formula	space group	case	functional	remark	result	lab value
InGa$_{3}$AlSb$_{5}$	R3m	under biaxial strain of +2% in the (0001) plane, other dimensions fixed	revTPSS	-	total energy per atom referenced to zero strain 8.116 meV atom⁻¹; average in-plane normal stress (+ tensile, − compressive) 2.141 GPa	-
BaSr2MgGe2O8	P-3m1	-4.5% biaxial strain in the (0001) plane	PBE	-	average volume per atom 13.3 Å³/atom	-
Sr2HfTiO6	I4/m	+2.25% biaxial strain in the (001) plane	PBE	-	average volume per atom 13.5 Å³/atom	-
Co$_{2}$CrSi	Fm$\bar{3}$m	-	PBE	-	average volume per atom 11.2 Å³/atom	-
ScN	P6$_{3}$mc	at the lattice parameters of InN	PET-OMat-S (machine-learned potential)	without LO-TO splitting	highest-frequency Γ mode without LO–TO splitting 507 cm-1	ScN (Fm-3m): highest zone-centre phonon = 340.7 cm⁻¹ (film, spectroscopic ellipsometry)
InAlP$_{2}$	P$\bar{4}$m2	+1% strain applied along the [001] axis	PBE0@PBE	-	theoretical minimum direct band gap 3.174 eV	Al0.5In0.5P (alloy, F-43m): smallest direct gap = 2.69 eV (film, 5 K)
GeSiO$_{4}$	P$\bar{4}$2$_{1}$m	+2.4% isotropic strain within the (001) plane	PET-OMat-S (machine-learned potential)	-	average volume per atom 9.2 Å³/atom	-
In$_{2}$SeS	P$\bar{6}$m2	+1% isotropic strain within the (0001) plane	r2SCAN+D3(BJ)	-	average volume per atom 28.4 Å³/atom	-